Formula; Space group; System; Theory; Remark; Result; measured
ordered Sr3Si0.5Ge0.5O; P4/mmm; -; HSE06; -; volume 26 Å³/atom; -
CoNiAgSb4; C2/m; -0.5% biaxial strain in the (010) plane; r2SCAN; -; volume 21 Å³/atom; -
Ti3Si4C7; R3m; at 4.5 GPa; PET-OMat-S (machine-learned potential); -; volume 11 Å³/atom; -
Nb6MoCu5; Immm; -; r2SCAN; -; volume 15 Å³/atom; -
PbRuO3; P21/m; -; HSE06; -; bulk modulus 73 GPa; PbRuO3 (orthorhombic perovskite Pbnm, Pnma): bulk modulus 189.8 GPa (powder, 300 K, synchrotron XRD in diamond anvil cell)
ordered Cd0.2Hg0.8Se0.2Te0.8; Imm2; -; LDA; -; formation energy -0.2 eV/atom; -
Mn6ZnSn; Pm; at 8 GPa; r2SCAN; -; volume 14 Å³/atom; -
TiGa7; Fm-3m; -1% biaxial strain in the (001) plane; HSE06; -; volume 17 Å³/atom; -
Mg2Ge3ZnS6; P2/m; -; LDA; -; density of states within about 0.4 eV of the Fermi level 0.058 states/eV per atom; -
Zn2In3MnS8; R-3m; -; SevenNet-l3i5 (machine-learned potential); without LO-TO splitting; highest zone-center phonon 326 cm-1; -
C2H9N5S7; P-1; -; rVV10; doubtful; hole mass (harmonic mean over directions) 2.767 m_e; -
AsNS2F6; C2/m; at 2 GPa; rev-vdW-DF2; -; volume 14 Å³/atom; -
cubic TiS2; -; -; r2SCAN-L; -; formation energy -1.5 eV/atom; TiS2 (P-3m1): formation enthalpy -407 kJ/mol (powder, thermochemical tables of Kubaschewski et al.)
HfAlCN; P3m1; -; HSE06; doubtful: it includes the strain energy of another functional's geometry; formation energy -0.5 eV/atom; -
GdFeO3-type LaTiO3; -; +6.75% shear strain between [010] and [001]; MS-PBEl; -; computed band gap 0.0 eV; unstrained LaTiO3 (Pnma): band gap 0.1 eV (300 K, optical conductivity)
Cs2KTbCl6; P4/mmm; P4/mmm order with 67% unlike pairs; PBEsol; -; magnetic moment 0.6 μB/atom; -